Computed values

| compound | symmetry | experimental value | theory | remark | highest optical phonon frequency at Γ [cm^-1] |
|---|---|---|---|---|---|
| UCu$_5$ | F$\bar{4}$3m, #216 | - | PET-MAD-S 1.6 (machine-learned potential) | without LO-TO splitting | 330 |
| C$_{16}$H$_8$Br$_2$N$_2$O$_2$ | P2$_1$/c, #14 | highest zone-centre phonon 3283 cm⁻¹ (powder, infrared absorption in KBr) | r2SCAN+D3(BJ) | without LO-TO splitting | 3446 |
| Pb$_2$Sc$_2$O$_5$ | P4/mmm, #123 | - | SevenNet-0 (machine-learned potential) | without LO-TO splitting | 683 |
| In$_8$Sn$_3$ | C2/m, #12 | - | PET-OMAD-S (machine-learned potential) | without LO-TO splitting | 105 |